DFT results

Within r2SCAN+rVV10, tetragonal O2 Sr1 Y2 [I4/mmm, no. 139] (remark: the magnetic order is undecided) is found to have a magnetic moment of 0.04 μB per atom. Within GGA-PBEsol, cubic ordered Hf<sub>0.5</sub>Ti<sub>0.5</sub>W<sub>2</sub> [F-43m, no. 216] is found to have a calculated band gap of 0.00 eV. B2 YMg [Pm-3m] was studied in r2SCAN+rVV10, where its volume equals 27.5 Å³ per atom. In the lab, YMg (Pm-3m) shows a volume of 27.20 Å³/atom (diffraction). Within r2SCAN+rVV10, the (101) surface of Au(NO2)(NO3)4 [P21/c] is found to have a surface energy of 0.25 J/m².